Formula; Space group; System; Theory; Remark; Result; expt.
ZrHfN2; P4/mmm, tetragonal; +1% biaxial strain parallel to (001); GGA-PBEsol; without LO-TO splitting; highest Γ-point phonon frequency 520 1/cm; -
Li2Sr2Mg2O5; P-3m1; -; GGA-PBE; -; CBM effective mass 0.81 mₑ; -
Li2TaNbO6; Fm-3m; -; MACE-MPA-0 (machine-learned potential); -; ΔEf -2.60 eV/atom; -
AlInScN3; Cm, monoclinic; -; vdW-DF-C09; doubtful: it includes the strain energy of another functional's geometry; ΔEf -1.29 eV/atom; -
Ni3PtGeSi3; Pm, monoclinic; +1.2% biaxial strain parallel to (010); GGA-PBEsol; -; "unit-cell parameter a 5.297 Å; unit-cell edge length b 3.394 Å; c 5.809 Å; density ρ 8.396 g/cm3; average distance from each atom to its closest neighbor 2.327 Å; shortest Ge–neighbor distance in the first coordination shell 2.368 Å"; -
Al2Se2ClBr; Pmm2, orthorhombic; -; PET-MAD-S 1.6+D3(BJ) (machine-learned potential); -; ΔEf -1.24 eV/atom; -
ZnHgTe2; P-4m2; +1.5% biaxial strain in the (001) plane; Stillinger-Weber (force field); -; "strain-induced change in total energy 2.749 meV per atom; avg. in-plane stress (+ = tension) 0.938 GPa"; -
Hf2Ba2P3I3; P-6m2, hexagonal; -; GGA-PBEsol; -; density of states within about 0.2 eV of the Fermi energy 0.238 states/eV per atom; -
Zn2CdMg3O6; Cm, monoclinic; -; GGA-PBEsol; -; CBM effective mass 0.24 mₑ; -
NbMg14Na; P-6m2, hexagonal; +1.5% biaxial strain parallel to (11-20); r²SCAN; -; density of states within about 0.4 eV of the Fermi energy 0.508 states/eV per atom; -
Ge2BiInS5; P3m1; -; HSE06@PBE; -; computed bandgap energy 1.15 eV; -
Ru2CuAl5; Pmm2; -; GGA-PBE; -; density of states within about 0.2 eV of the Fermi energy 0.301 states/eV per atom; -
PbSe; Fm-3m; on the lattice of PbS; PET-MAD-S 1.6 (machine-learned potential); -; "G_VRH 26.99 GPa; Hill-averaged Young's modulus 72.09 GPa; elastic modulus C11 173.9 GPa; elastic modulus C12 22.64 GPa; elastic modulus C44 11.21 GPa; Poisson's ratio (Voigt–Reuss–Hill average) 0.336"; "unstrained PbSe (Fm-3m): shear modulus = 25.4 GPa, Young's modulus = 64.3 GPa (polycrystal, resonant ultrasound spectroscopy), C44 = 15.91 GPa (298 K), Poisson's ratio = 0.29 (300 K, ultrasonic pulse-echo); unstrained PbSe (rock salt, Fm-3m): C11 = 123.7 GPa (298 K), C12 = 19.8 GPa (195.8 K)"
Pt2SnSe3S3; -; isolated sheet; LDA (VWN); -; computed bandgap energy 0.27 eV; -
CsCl-type RuZr; -; at p = 6 GPa; MACE-MPA-0 (machine-learned potential); -; V/N 17.1 Å3/atom; RuZr (Pm-3m) at ambient pressure: volume = 17.21 Å³/atom (diffraction)
erniggliite (Tl2As2SnS6); -; -; GGA-PBE; without LO-TO splitting; highest Γ-point phonon frequency 379 1/cm; -